{"compound": "NiWSe4", "space_group": "P2/c", "system": "+1.5% uniaxial strain along [100]", "method": "r2SCAN", "lattice constant a [Å]": 5.513, "lattice constant b [Å]": 6.954, "lattice constant c [Å]": 6.043, "density [g/cm³]": 8.007, "mean distance to the nearest neighbour [Å]": 2.422, "shortest distance from Ni to its first shell of neighbours [Å]": 2.404}
{"compound": "NbIr3Ga2", "space_group": "P4/mmm", "system": "at 5 GPa", "method": "r2SCAN", "lattice constant a [Å]": 2.903, "lattice constant c [Å]": 10.11, "density [g/cm³]": 15.76, "mean distance to the nearest neighbour [Å]": 2.615, "mean distance from the Nb site to its 12 nearest neighbours [Å]": 2.838}
{"compound": "TaNbN2", "space_group": "P-3m1", "system": "+0.75% biaxial strain in the (11-20) plane", "method": "r2SCAN", "lattice constant a [Å]": 2.931, "lattice constant c [Å]": 5.912, "density [g/cm³]": 11.47, "mean distance to the nearest neighbour [Å]": 2.230, "shortest distance from Nb to its first shell of neighbours [Å]": 2.263, "longest distance from Nb to its first shell of neighbours [Å]": 2.268}
{"compound": "TiCoNi2", "space_group": "P4/mmm", "system": "-1% biaxial strain in the (001) plane", "method": "PBEsol", "lattice constant a [Å]": 3.467, "lattice constant c [Å]": 3.672, "density [g/cm³]": 8.433, "mean distance to the nearest neighbour [Å]": 2.452, "shortest distance from Ti to its first shell of neighbours [Å]": 2.452, "longest distance from Ti to its first shell of neighbours [Å]": 2.525}
{"compound": "YSeCl", "space_group": "Pmmn", "method": "r2SCAN+D3(BJ)", "lattice constant a [Å]": 4.041, "lattice constant b [Å]": 5.607, "lattice constant c [Å]": 7.551, "density [g/cm³]": 3.947, "mean distance to the nearest neighbour [Å]": 2.714}
{"compound": "In2Al3P5", "space_group": "R3m", "method": "PBEsol", "lattice constant a [Å]": 3.981, "lattice constant c [Å]": 48.85, "density [g/cm³]": 3.458, "mean distance to the nearest neighbour [Å]": 2.408, "shortest distance from P to its first shell of neighbours [Å]": 2.354, "longest distance from P to its first shell of neighbours [Å]": 2.546}
{"compound": "Y3Ir", "space_group": "Cmcm", "system": "at 2 GPa", "method": "r2SCAN", "lattice constant a [Å]": 3.877, "lattice constant b [Å]": 12.05, "lattice constant c [Å]": 9.012, "density [g/cm³]": 7.241, "mean distance to the nearest neighbour [Å]": 2.861, "shortest distance from Y to its first shell of neighbours [Å]": 2.833}
{"compound": "Ta3NbFe4Co4Ga4", "space_group": "P-43m", "system": "at 2 GPa", "method": "PBEsol", "lattice constant a [Å]": 5.844, "density [g/cm³]": 11.43, "mean distance to the nearest neighbour [Å]": 2.528, "shortest distance from Ta to its first shell of neighbours [Å]": 2.529, "longest distance from Ta to its first shell of neighbours [Å]": 2.531, "change in volume [%]": -0.840}
{"compound": "BaSbAsO6", "space_group": "P312", "method": "r2SCAN", "lattice constant a [Å]": 5.120, "lattice constant c [Å]": 5.824, "density [g/cm³]": 5.400, "mean distance to the nearest neighbour [Å]": 1.962}
{"compound": "Sr5CaCd4", "space_group": "P4/mmm", "system": "+2% biaxial strain in the (001) plane", "method": "r2SCAN", "lattice constant a [Å]": 4.134, "lattice constant c [Å]": 21.63, "density [g/cm³]": 4.168, "mean distance to the nearest neighbour [Å]": 3.571, "shortest distance from Ca to its first shell of neighbours [Å]": 4.134, "longest distance from Ca to its first shell of neighbours [Å]": 4.147}
{"compound": "Y2S2Te", "space_group": "Immm", "method": "HSE06", "lattice constant a [Å]": 4.191, "lattice constant b [Å]": 5.340, "lattice constant c [Å]": 13.49, "density [g/cm³]": 4.066, "mean distance to the nearest neighbour [Å]": 2.790}
{"compound": "Mn23B2C4", "space_group": "Imm2", "method": "PBE", "lattice constant a [Å]": 7.352, "lattice constant b [Å]": 10.44, "lattice constant c [Å]": 7.354}
{"compound": "H3Se2", "space_group": "P1", "system": "at 2 GPa", "method": "HSE06+D3", "lattice constant a [Å]": 4.057, "lattice constant b [Å]": 5.387, "lattice constant c [Å]": 7.309, "density [g/cm³]": 3.491, "mean distance to the nearest neighbour [Å]": 1.476, "shortest distance from Se to its first shell of neighbours [Å]": 1.466}
{"compound": "AgCu2Al", "space_group": "Pm", "system": "+2.4% uniaxial strain along [010]", "method": "r2SCAN", "lattice constant a [Å]": 4.469, "lattice constant b [Å]": 2.846, "lattice constant c [Å]": 8.972, "density [g/cm³]": 7.853, "mean distance to the nearest neighbour [Å]": 2.570, "shortest distance from Cu to its first shell of neighbours [Å]": 2.508}
{"compound": "C6H16Cu2N2O12", "space_group": "P-1", "system": "at 0.5 GPa", "method": "r2SCAN+D3(BJ)", "remark": "doubtful: two programs disagree under rVV10", "lattice constant a [Å]": 6.670, "lattice constant c [Å]": 7.764}
{"compound": "D022 NbAl3", "space_group": "I4/mmm", "system": "-2% biaxial strain in the (110) plane", "method": "r2SCAN", "lattice constant a [Å]": 3.807, "lattice constant c [Å]": 8.406, "density [g/cm³]": 4.741, "mean distance to the nearest neighbour [Å]": 2.657, "shortest distance from Al to its first shell of neighbours [Å]": 2.657, "longest distance from Al to its first shell of neighbours [Å]": 2.835, "experiment": "unstrained NbAl3 (DO22, I4/mmm): density 4.5 g/cm³ (approximate); unstrained NbAl3 (I4/mmm): a = 3.841, c = 8.641 Å"}
{"compound": "Pd4AuIn", "space_group": "C2/m", "system": "+0.8% biaxial strain in the (001) plane", "method": "r2SCAN", "lattice constant a [Å]": 9.003, "lattice constant b [Å]": 3.982, "lattice constant c [Å]": 5.735, "density [g/cm³]": 12.61, "mean distance to the nearest neighbour [Å]": 2.825, "shortest distance from In to its first shell of neighbours [Å]": 2.826}
{"compound": "Mg2Au2Ga", "space_group": "Immm", "method": "r2SCAN", "lattice constant a [Å]": 4.259, "lattice constant c [Å]": 7.872, "density [g/cm³]": 9.085, "mean distance to the nearest neighbour [Å]": 2.680, "shortest distance from Mg to its first shell of neighbours [Å]": 2.833, "longest distance from Mg to its first shell of neighbours [Å]": 3.633}
{"compound": "PdPtNi4B2", "space_group": "Amm2", "system": "+1.6% biaxial strain in the (001) plane", "method": "r2SCAN", "lattice constant a [Å]": 6.887, "lattice constant b [Å]": 2.993, "lattice constant c [Å]": 8.134, "density [g/cm³]": 11.05, "mean distance to the nearest neighbour [Å]": 2.102, "shortest distance from Ni to its first shell of neighbours [Å]": 2.047}
{"compound": "TcF6", "space_group": "R-3", "system": "at 4 GPa", "method": "r2SCAN+D3(BJ)", "lattice constant a [Å]": 4.659, "density [g/cm³]": 4.359, "mean distance to the nearest neighbour [Å]": 1.820, "shortest distance from Tc to its first shell of neighbours [Å]": 1.820, "longest distance from Tc to its first shell of neighbours [Å]": 1.820, "experiment": "TcF6 (cubic, Im-3m) at ambient pressure: density 3 g/cm³ (298 K)"}
{"compound": "Ti4Mo3", "space_group": "Cm", "system": "-2% biaxial strain in the (010) plane", "method": "r2SCAN", "lattice constant a [Å]": 9.837, "lattice constant b [Å]": 3.224, "lattice constant c [Å]": 7.046, "density [g/cm³]": 7.212, "mean distance to the nearest neighbour [Å]": 2.645, "shortest distance from Mo to its first shell of neighbours [Å]": 2.584}
{"compound": "NbP2", "space_group": "C2/m", "system": "+2% biaxial strain in the (001) plane", "method": "r2SCAN", "lattice constant a [Å]": 9.049, "lattice constant b [Å]": 3.360, "lattice constant c [Å]": 7.508, "density [g/cm³]": 5.197, "mean distance to the nearest neighbour [Å]": 2.478, "shortest distance from P to its first shell of neighbours [Å]": 2.210, "experiment": "unstrained NbP2 (C2/m): density 5.392 g/cm³ (X-ray)"}
{"compound": "Cs2KRbTe6", "space_group": "Cm", "method": "r2SCAN", "lattice constant a [Å]": 11.71, "lattice constant b [Å]": 8.757, "lattice constant c [Å]": 8.530, "density [g/cm³]": 4.391, "mean distance to the nearest neighbour [Å]": 3.183, "β of the conventional cell [°]": 90.04}
{"compound": "Ti2Pd2GaSb", "space_group": "Fdd2", "method": "HSE06", "lattice constant a [Å]": 8.545, "lattice constant b [Å]": 8.548, "lattice constant c [Å]": 12.06, "density [g/cm³]": 7.540, "mean distance to the nearest neighbour [Å]": 2.572}
{"compound": "Y3ScPt4Ag4", "space_group": "Cm", "system": "+3.6% uniaxial strain along [100]", "method": "r2SCAN", "lattice constant a [Å]": 9.372, "lattice constant b [Å]": 11.03, "lattice constant c [Å]": 5.189, "density [g/cm³]": 10.57, "mean distance to the nearest neighbour [Å]": 2.795, "shortest distance from Y to its first shell of neighbours [Å]": 2.831}
{"compound": "U2Ni2In", "space_group": "P4/mbm", "method": "PBEsol", "lattice constant a [Å]": 7.445, "lattice constant c [Å]": 3.287, "density [g/cm³]": 12.91, "mean distance to the nearest neighbour [Å]": 2.737, "shortest distance from U to its first shell of neighbours [Å]": 2.692, "longest distance from U to its first shell of neighbours [Å]": 2.772, "experiment": "a = 7.374 Å (X-ray diffraction)"}
{"compound": "HfRuCl6", "space_group": "P-31m", "method": "r2SCAN+rVV10", "remark": "doubtful: two programs disagree under rev-vdW-DF2", "lattice constant a [Å]": 6.166}
{"compound": "CuO", "space_group": "P42/mmc", "method": "r2SCAN", "lattice constant a [Å]": 2.899, "lattice constant c [Å]": 5.135, "density [g/cm³]": 6.123, "mean distance to the nearest neighbour [Å]": 1.936, "experiment": "CuO (tenorite, C2/c): density 6.5 g/cm³ (mineral specific gravity)"}
{"compound": "Sc2C", "space_group": "P-3m1", "system": "-1.5% biaxial strain in the (0001) plane", "method": "r2SCAN", "lattice constant a [Å]": 3.273, "lattice constant c [Å]": 5.677, "density [g/cm³]": 3.214, "mean distance to the nearest neighbour [Å]": 2.261, "shortest distance from Sc to its first shell of neighbours [Å]": 2.261, "longest distance from Sc to its first shell of neighbours [Å]": 2.261}
{"compound": "ScAl2Ga6", "space_group": "P6/mmm", "method": "r2SCAN", "lattice constant a [Å]": 7.785, "lattice constant c [Å]": 2.947, "density [g/cm³]": 5.553, "mean distance to the nearest neighbour [Å]": 2.673}
{"compound": "HfZr2TaSe8", "space_group": "P2/m", "method": "r2SCAN+D3(BJ)", "lattice constant a [Å]": 6.406, "lattice constant b [Å]": 3.690, "lattice constant c [Å]": 12.39, "density [g/cm³]": 6.653, "mean distance to the nearest neighbour [Å]": 2.639, "β of the conventional cell [°]": 90.10}
{"compound": "Tl2RuCl2Br4", "space_group": "C2/m", "method": "r2SCAN", "lattice constant a [Å]": 11.96, "lattice constant b [Å]": 7.409, "lattice constant c [Å]": 7.549, "density [g/cm³]": 5.717, "mean distance to the nearest neighbour [Å]": 2.625, "β of the conventional cell [°]": 128.5}